First-principles data

## AlSiP₃ (Pnma)
hybrid DFT (HSE06) results
a-axis length: 5.865 Å
lattice parameter b: 9.855 Å
lattice parameter c: 6.100 Å
density: 2.788 g cm⁻³
average nearest-neighbor distance: 2.253 Å
shortest interatomic distance d_min: 2.172 Å
experiment: a = 5.861, b = 9.872, c = 6.088 Å (diffraction, on the paper's own axes)